DFT results

Compound, Symmetry, Case, Theory, Remark, Result, experiment
Ga5P3As2, R3m, -, SevenNet-l3i5 (machine-learned potential), -, Voigt–Reuss–Hill shear modulus 35.24 GPa; aggregate Young's modulus Y (VRH) 89.72 GPa; c11 121.3 GPa; c12 44.98 GPa; c13 34.09 GPa; c33 124.2 GPa, -
B4N3P, P3m1, -, r²SCAN, -, mean atomic volume 7.2 Å3/atom, -
InGa2Al3Sb6, Pm, -, PBEsol, -, hole conductivity effective mass (directional harmonic mean) 0.097 m_0; Voigt–Reuss–Hill shear modulus 27.97 GPa; aggregate Young's modulus Y (VRH) 70.94 GPa; Poisson's ratio from the Hill-averaged bulk and shear moduli 0.268; Vickers hardness HV from an empirical formula 4.223 GPa, -
SnCl4, P2/c, -, PBE+D3(BJ), doubtful, mean nearest-neighbour distance 2.412 Å, -
PaIr3, Pm-3m, +2.4% biaxial strain in the (001) plane, r2SCAN+SOC, -, mean atomic volume 17.2 Å3/atom, unstrained PaIr3 (Pm-3m): volume = 16.57 Å³/atom (diffraction)
AlBN2, Amm2, -, HSE06@PBE, -, calculated band-gap energy 4.42 eV, -
InGaS2, P-6m2, -, PBE+D3(BJ), without LO-TO splitting, highest Γ-point phonon frequency 333 1/cm, -
BaCuSnO4, I4mm, at a pressure of 5 GPa, PET-OMAD-S (machine-learned potential), -, mean atomic volume 13.0 Å3/atom, -
AlIn, P4/mmm, "ε_[001] = +3%, uniaxial", PBE, -, lowest zone-centre optic mode frequency (negative when imaginary) 89.60 1/cm, -
Hg2Zn2Se2TeS, P3m1, -, r2SCANh, "doubtful: the k-mesh, or the interpolation on it, may be too coarse", calculated band-gap energy 0.24 eV, -
AlInGa2Sb4, P222, -, LDA, doubtful, DOS within ~0.2 eV of EF 0.395 states/eV per atom, -
orthorhombic GeS, Pnma, -, r2SCAN+rVV10, -, ΔHf -0.32 eV atom⁻¹, formation enthalpy = -69 kJ/mol (orthorhombic)
WMo3Se8, P-6m2, "+1.5% biaxial strain in the (0001) plane, other dimensions held", LDA, -, ΔE vs. the undeformed cell 6.024 meV atom⁻¹; avg. in-plane stress (+ = tension) 3.458 GPa, -
face-centered cubic La, -, -, PBEsol, doubtful, DOS within ~0.2 eV of EF 1.762 states/eV per atom, -
SiO2, Ima2, +0.8% (001) biaxial strain, PBEsol, -, mean atomic volume 18.5 Å3/atom, unstrained SiO2 (P3221): volume = 12.55 Å³/atom (diffraction)
DyHf2Zr, Pmm2, -, PBEsol, -, net spin moment 1.20 μ_B/atom, -
InAg3O2, R-3m, at a pressure of 7.5 GPa, PBEsol, -, unit-cell parameter a 5.826 Å; length of lattice vector c 10.10 Å; crystallographic density Dx 7.891 g/cm^3; mean nearest-neighbour distance 2.080 Å, -
CdMnAsCl, R3m, -2% (10-10) biaxial strain, PBE, not the ground state, unit-cell parameter a 4.325 Å; length of lattice vector c 20.74 Å; crystallographic density Dx 4.222 g/cm^3; mean nearest-neighbour distance 2.533 Å; shortest Mn–neighbor distance in the first coordination shell 2.504 Å; longest Mn–neighbour distance in the first coordination sphere 2.560 Å, -
Hf5S2Se8, P-3m1, +1.5% (0001) biaxial strain, PET-OMat-S+D3(BJ) (machine-learned potential), -, ΔE vs. the undeformed cell 4.755 meV atom⁻¹; avg. in-plane stress (+ = tension) 2.067 GPa, -
SrPd2As2, P4/nmm, cell parameters taken from SrAu2As2, PBE, -, DOS within ~0.2 eV of EF 0.554 states/eV per atom, -
Ti2WMoS8, P3m1, [1-100]–[11-20] shear strain: +3.6%, rev-vdW-DF2, -, mean nearest-neighbour distance 2.409 Å; shortest S–neighbor distance in the first coordination shell 2.404 Å; longest S–neighbour distance in the first coordination sphere 2.445 Å, -
Hg2Zn6S7Se, P3m1, -2% biaxial strain in the (11-20) plane, PBE, -, electron effective mass m* 0.12 m_0, -
SnO2, -, "sheet, +1% uniaxial strain in its plane, at right angles to a shortest lattice vector", PBE, -, E_vac − E_CBM 5.78 eV, -
Hf2TiVO8, Pm, "(010)-plane biaxial strain: +2.25%, cell clamped out of plane", PBEsol, -, maximum atom-resolved spin moment 0.929 μB; avg. in-plane stress (+ = tension) 5.623 GPa, -
In2GaTe3, P-3m1, -, PBEsol, doubtful, DOS within ~0.2 eV of EF 0.383 states/eV per atom, -
GeSi4C4Sn, Imm2, -, r2SCAN+rVV10, doubtful: it includes the strain energy of another functional's geometry, ΔHf 0.04 eV atom⁻¹, -
CuPdNiIn, F-43m, -, PW91, -, calculated band-gap energy 0.00 eV, -
Mg5ZnO6, C2/m, +1% (001) biaxial strain, PBE, -, unit-cell parameter a 13.26 Å; lattice parameter b 3.047 Å; length of lattice vector c 6.003 Å; crystallographic density Dx 3.981 g/cm^3; mean nearest-neighbour distance 2.133 Å; shortest Zn–neighbor distance in the first coordination shell 2.164 Å, -
Ge, -, -, PBEsol, -, "vL (polycrystal) 5.014 km s⁻¹; speed of sound (shear waves, polycrystal) 3.011 km s⁻¹; Debye temperature from elastic constants 348.7 K", "longitudinal speed of sound = 5.41 km/s, transverse speed of sound = 3.1 km/s (293 K), Debye temperature = 360 K (diamond type)"
Er6MnSi2S14, P3, -, PBE, 4f levels left out, "calculated E_CBM − E_VBM over the mesh k-points only (may exceed the true Eg, taken as 0 if below 0.1 eV) 0.99 eV", -
zinc-blende ZnS, F-43m, -, WC, -, "E − E(P63mc, form 1) 0.24 meV atom⁻¹", -
Sc4Co7Ge6, Im-3m, -, LDA, -, DOS within ~0.4 eV of EF 0.589 states/eV per atom, -